Calculated properties

Formula & Symmetry & Case & Method & Remark & Result & experimental value \\
\hline
ScInSn & F-43m, no. 216 & - & PET-MAD-S 1.6 (machine-learned potential) & - & mean atomic volume 26 Å^3/atom & - \\
Na2O & Pn-3m & - & RPBE & - & calculated minimum direct energy gap 0.694 eV & - \\
CuPt-ordered InGaAs2 & R3m, no. 160 & - & r²SCAN & - & mean atomic volume 26 Å^3/atom & - \\
TlGaBi2 & P4/mmm & -1.6% uniaxial strain along [100] & PBEsol & - & density of electronic states g(E) within roughly 0.2 eV on either side of the Fermi level 0.455 states/eV per atom; uniaxial tensile stress (negative in compression) 0.135 GPa & - \\
Mo3Ag & Pm-3n & - & PBE & - & min. optical phonon freq. at Γ (imag. as negative) 96.90 1/cm & - \\
gamma-phosphorus(V) nitride & - & -1.2% axial strain in the [001] direction & PBEsol & - & min. optical phonon freq. at Γ (imag. as negative) 257.3 1/cm; mean high-frequency relative permittivity 5.372; directionally averaged long-wavelength refractive index 2.318 & - \\
PbSi3C4 & P-43m & - & PBEsol & - & bulk modulus K 188 GPa & - \\
HgClI & P-4m2, no. 115 & +4.5% [100]/[001] shear strain & PBEsol+D3 & doubtful & harmonic average of the effective mass of holes over crystal directions 0.571 m0 & - \\
Ti2CN & P4/mmm, no. 123 & uniaxial [100] strain of +2%, laterally clamped & PBEsol & - & mean distance to the closest neighbouring atom 2.124 angstrom; minimum first-shell distance around Ti 2.124 angstrom; maximum first-shell Ti–neighbour separation r_max 2.145 angstrom & - \\
Cd2VAsO7 & C2/m, no. 12 & +1.8% [100]/[010] shear strain & LDA & doubtful: the k-points may have missed a band edge, or a crossing of bands & calculated band-gap energy 2.6 eV & - \\
In5N2Sb3 & I-4m2, no. 119 & ε_biax = -0.8% in the (001) plane & PET-OMat-S (machine-learned potential) & - & mean atomic volume 27 Å^3/atom & - \\
half-Heusler MgAuSn & - & - & SCAN & - & density of electronic states g(E) within roughly 0.2 eV on either side of the Fermi level 0.331 states/eV per atom; average Fermi velocity 10.41 10⁵ m/s & - \\
Cd3Ge2MgO6 & P4mm & - & LDA & - & calculated band-gap energy 0.0 eV & - \\
HfSnS2Se2 & C2 & - & PBEsol & - & calculated minimum direct energy gap 1.091 eV & - \\
fluorite-type LaH2 & Fm-3m & - & r²SCAN & - & min. optical phonon freq. at Γ (imag. as negative) 804.1 1/cm & - \\
In4Ga3Sb6As & R3m & - & PET-OMat-S (machine-learned potential) & - & min. optical phonon freq. at Γ (imag. as negative) 21.14 1/cm & - \\
FeCo3 & Pmm2, no. 25 & ε_biax = -2% in the (010) plane & optB86b-vdW & - & density of electronic states g(E) within roughly 0.2 eV on either side of the Fermi level 1.174 states/eV per atom; average Fermi velocity 2.182 10⁵ m/s; spin polarization P close to the Fermi level -55.54 %; maximum local spin moment 2.367 μB & - \\
WReSe2Te2 & P3m1, no. 156 & - & LDA & - & density of electronic states g(E) within roughly 0.4 eV on either side of the Fermi level 0.472 states/eV per atom; maximum local spin moment 0.027 μB & - \\
IrTe2 & P-3m1 & - & PBEsol & - & mean atomic volume 24 Å^3/atom & IrTe2 (C2): volume 23.77 Å³/atom (100 K, diffraction) \\
Ga4As3P & P-43m, no. 215 & lattice fixed to that of In4As3P & PBE & - & mean distance to the closest neighbouring atom 2.632 angstrom; ⟨d⟩ from the Ga site to its 4 NNs 2.656 angstrom & - \\
Ba2AsTaO6 & Pmm2, no. 25 & - & MACE-MPA-0 (machine-learned potential) & - & mean atomic volume 15 Å^3/atom & - \\
Bi2RuFeO6 & R3, no. 146 & - & PBEsol & - & net magnetic moment μ 0.4 μB per atom & - \\
PdCo3Ge2Si2 & Pm & - & SevenNet-0 (machine-learned potential) & without LO-TO splitting & highest-frequency Γ mode without LO–TO splitting 369 1/cm & - \\
In2Sb2S3Se3 & R3m, no. 160 & under 1 GPa pressure & optB88-vdW & - & mean atomic volume 25 Å^3/atom & - \\
cubic BaZrO3 & Pm-3m & +0.75% shear strain between [001] and [110] & HSEsol & - & calculated band-gap energy 4.6 eV & unstrained BaZrO3 (cubic perovskite, Pm-3m): band gap 5.3 eV \\
Ga3AlP2As2 & Cm, no. 8 & +0.75% axial strain in the [001] direction & PBE & - & a-axis length 13.16 angstrom; unit-cell parameter b 3.969 angstrom; lattice parameter c 6.937 angstrom; ρ 4.169 g/cm3; mean distance to the closest neighbouring atom 2.415 angstrom; minimum first-shell distance around Al 2.388 angstrom & - \\
BiAsO4 (bismuth orthoarsenate) & I4_1/a, no. 88 & ε_biax = +1% in the (001) plane & PET-MAD-S 1.6+D3(BJ) (machine-learned potential) & - & mean atomic volume 13 Å^3/atom & unstrained BiAsO4 (I41/a): volume 12.58 Å³/atom (diffraction) \\
SiO2 (silicon(IV) oxide) & Ima2, no. 46 & - & PBEsol & - & calculated minimum direct energy gap 5.944 eV & SiO2 (P42/mnm): optical gap 8.75 eV (single crystal, 290 K, optical absorption threshold) \\
Ba3WO6 & Fm-3m & - & PBEsol & - & formation energy from the elements -2.7 eV atom⁻¹ & - \\
W2SSe3 & P-6m2, no. 187 & - & GFN1-xTB (tight binding) & - & mean atomic volume 18 Å^3/atom & - \\
AuMn2FeO4 & Pmmm, no. 47 & - & LDA & - & a-axis length 2.952 angstrom; unit-cell parameter b 4.016 angstrom; lattice parameter c 6.989 angstrom; ρ 8.551 g/cm3; mean distance to the closest neighbouring atom 1.982 angstrom & - \\
Ge2Ga2O5 & P-3m1 & - & GW (G0W0@PBEsol) & - & calculated band-gap energy 1.1 eV & - \\